Computed values

With HSE, we obtain for a neutral La monovacancy (V_La) in PtLaMgGe2 in I-4m2, no. 119 (relative to the pure elements, supercell of 25 atoms) (remark: doubtful: it includes the strain energy of another functional's geometry) an E_f of 4.80 eV.
With GGA-PBEsol, we obtain for a Pb atom occupying a Sn lattice site (Pb_Sn) in SnLa2Ge2 in P4/mbm, no. 127 (1/6 substitution) a DOS within ~0.4 eV of EF of 0.454 states/eV per atom.
Calculations on the (001) facet of BiIn3Se in P21/m, no. 11 (9.6 Å thick film) with HSE yield a calculated bandgap energy of 0.00 eV.
With PBEsol+D3(BJ), we obtain for an O atom occupying a S lattice site (O_S) (site 2 of 4) in wurtzite-kesterite ZnAg2SiS4 (1/16 substitution) (remark: doubtful: it includes the strain energy of another functional's geometry) a substitution energy of -1.31 eV.
Calculations on the (100) facet of Al4Zn4Ag3 in P-1, no. 2 (4.7 Å thick film) with GGA-PBEsol yield a DOS within ~0.2 eV of EF of 0.373 states/eV per atom.
Calculations on the (100) facet of Sc5GeTe5 in C2/m, no. 12 (18.1 Å thick film) with GGA-PBEsol yield a surface formation energy of 1.02 J/m².
Calculations on the (10-10) facet of SnCa2Te3 in P-3m1, no. 164 (11.6 Å thick film) with HISS yield a calculated bandgap energy of 1.36 eV.
With r²SCAN, we obtain for an In atom occupying an Au lattice site (In_Au) in AuNbZr6 in C2/m, no. 12 (1/4 substitution) a lattice parameter along the a axis of 6.718 Å, a unit cell dimension b of 6.716 Å, a lattice parameter c of 8.378 Å, a mean dopant-site bond length (CN = 8) of 3.023 Å and a relative change in volume per atom of 0.760 %.
Calculations on a Si atom occupying an Al lattice site (Si_Al) (site 5 of 6) in Al6GaInN8 in P3m1, no. 156 (x_Si = 4.17%) with OFR2 yield a calculated width of the largest electronic gap close to EF of 0.823 eV and a calculated electronic gap between occupied and empty levels of 0.000 eV.
With HSE, we obtain for the (001) facet of SnMgGe2O6 in C2/c, no. 15 (5.4 Å thick film) an EA of 2.39 eV.
With HSE, we obtain for the (10-10) facet of GaCu2RuSc4 in R-3m, no. 166 (5.3 Å thick film) a DOS within ~0.2 eV of EF of 0.470 states/eV per atom.
Calculations on a Sb atom occupying an As lattice site (Sb_As) in NiPt5As in Pmmm, no. 47 (1/4 substitution) with HSE (remark: doubtful: it includes the strain energy of another functional's geometry) yield a substitution energy of -0.59 eV.
Calculations on a neutral Se monovacancy (V_Se) (site 1 of 6) in Hg3Cd5Se6Te2 in P1, no. 1 (relative to the pure elements, supercell of 32 atoms) with r²SCAN yield an E_f of 1.82 eV.
Calculations on a (10-10)-oriented slab of Zn2Ni6Ge (ca. 12 Å thick, in the ordered crystal's own setting) with HISS yield a calculated bandgap energy of 0.00 eV.
With GW (G₀W₀@PBEsol), we obtain for the (100) surface of Zn2AlNO2 in Cmc21 (4.7 Å film) a calculated lowest direct band-gap energy E_dir of 4.514 eV.
Calculations on an Er atom occupying an Y lattice site (Er_Y) in RhYH6 in R-3m, no. 166 (1/4 substitution) with GGA-PBEsol yield a lattice parameter along the a axis of 4.381 Å, a lattice parameter c of 11.37 Å, a mean dopant-site bond length (CN = 12) of 2.397 Å and a relative change in volume per atom of -0.143 %.
Calculations on Ti2ZrMoSe8 in C2/m with r²SCAN+rVV10 yield a mean atomic volume of 22.8 Å³/atom.
Calculations on a Cd atom occupying a Ni lattice site (Cd_Ni) in B20 nickel monosilicide (1/16 substitution) with HSE (remark: doubtful: it includes the strain energy of another functional's geometry) yield a substitution energy of 4.51 eV.
Calculations on a 2D sheet of ordered WS1.5Se0.5 in P21/m, no. 11 (2-layer stack) with vdW-DF yield an EA of 3.87 eV.
Calculations on Co4FeCuSe8 in I-4m2, no. 119 with GGA-PBEsol (remark: not the ground state) yield a DOS within ~0.4 eV of EF of 0.576 states/eV per atom, a degree of spin polarisation around EF of -17.46 % and a maximum site-projected spin moment of 1.849 Bohr magnetons.
Calculations on a neutral Cu monovacancy (V_Cu) (next to 2 Cu and 10 Pd) in Cu3Pd7 in C2/m, no. 12 (30 atoms per supercell) with r²SCAN yield an average outward displacement of the defect's nearest neighbors of -0.015 Å and a maximum displacement of a host atom from its unrelaxed position of 0.050 Å.
Calculations on a neutral B vacancy in Ir3B2 in Fdd2 (30-atom cell, Ir-rich) with MS0 (remark: doubtful: it includes the strain energy of another functional's geometry) yield an E_f of 1.94 eV.
With SCAN+rVV10, we obtain for neutral antisite Ga on the As sublattice (Ga_As) in GaBa2AsP in Pmmn, no. 59 (relative to the pure elements, supercell of 30 atoms) (remark: doubtful: it includes the strain energy of another functional's geometry) an E_f of 2.28 eV.
With HSE06+D3(BJ), we obtain for As substituting for Se (site 3 of 3) in Hf3Sn2S7Se3 in P3m1 (1 in 9) (remark: doubtful: the k-mesh, or the interpolation on it, may be too coarse) a total magnetization of the cell of 0.000 Bohr magnetons and a maximum site-projected spin moment of 0.000 Bohr magnetons.
Calculations on the (10-11) facet of V2BaF6 in P-31m, no. 162 (14.3 Å thick film) with r²SCAN (remark: not the ground state) yield a calculated bandgap energy of 1.20 eV.
Calculations on a Sn atom occupying a Sb lattice site (Sn_Sb) in NaGeSb in P63mc, no. 186 (1/8 substitution) with HSE yield a calculated electronic gap between occupied and empty levels of 0.000 eV.
Calculations on the (100) facet of FeRuSrGe2 in I-4m2, no. 119 (8.2 Å thick film) with r²SCAN yield a nearest-neighbor distance averaged over all atoms of 2.534 Å, a z_max − z_min of the slab's atomic positions of 7.021 Å and a shortest interatomic distance d_min of 2.317 Å.
With r²SCAN, we obtain for neutral antisite vanadium on the Ir sublattice in GaIrV6 in Pm-3, no. 200 (32 atoms per supercell) a DOS within ~0.4 eV of EF of 0.883 states/eV per atom.
With r²SCAN+D3(BJ), we obtain for the (100) facet of MgCaSb2 in Pmmn, no. 59 (6.5 Å thick film) a calculated bandgap energy of 0.00 eV.
Calculations on Te substituting for Se in TiSe in P-6m2 (1 in 18) with HSE (remark: doubtful: it includes the strain energy of another functional's geometry) yield a substitution energy of 1.50 eV.
Calculations on the (10-10) facet of PuRb2Cl6 in P-3m1, no. 164 (6.3 Å thick film) with HSE yield a maximum site-projected spin moment of 3.901 Bohr magnetons.
Calculations on N substituting for O in KCdCO3F in P-6c2 (1 in 18) with HSE yield a calculated width of the largest electronic gap close to EF of 2.954 eV, a calculated electronic gap between occupied and empty levels of 2.954 eV, a total magnetization of the cell of 1 Bohr magnetons and a maximum site-projected spin moment of 0.411 Bohr magnetons. In experiments on undoped KCdCO3F (P-6m2), the optical gap is 5.46 eV (powder, UV-vis diffuse reflectance).